DFT (r2SCAN) predicts that CrCaF6 (space group R-3) has a maximum atom-resolved spin moment of 1.724 Bohr magnetons.
PBEsol+U predicts that scheelite-type UGeO4 has a maximum atom-resolved spin moment of 2.039 Bohr magnetons.
hybrid DFT (HSE06) gives W substituting for Ta in TaMo2CrN2 (space group P4mm) (1 in 4) (remark: doubtful) a maximum atom-resolved spin moment of 2.521 Bohr magnetons.
hybrid DFT (HSE06) predicts that VHfO4 (space group P2/c) has a maximum atom-resolved spin moment of 0.831 Bohr magnetons.
hybrid DFT (HSE06) predicts that the (010) face of RhMnP (space group Pnma) (3.6 Å thick) (remark: doubtful: the result may owe much to the strain of another method's geometry) has a maximum atom-resolved spin moment of 3.989 Bohr magnetons.
DFT (LDA) gives Ca4IrO6 (space group R-3c) a maximum atom-resolved spin moment of 0.534 Bohr magnetons. When it is measured, the ordered moment is 0.42 μB (for Ir, 4 K, neutron powder diffraction).
MS1 predicts that Cr4MnMgSe8 (space group F-43m) has a maximum atom-resolved spin moment of 4.371 Bohr magnetons.
PBEsol+SOC predicts that Ba3MnGe2O8 (space group P-3m1) has a maximum atom-resolved spin moment of 4.429 Bohr magnetons and a maximum absolute site-resolved orbital moment m_orb of 0.000 Bohr magnetons.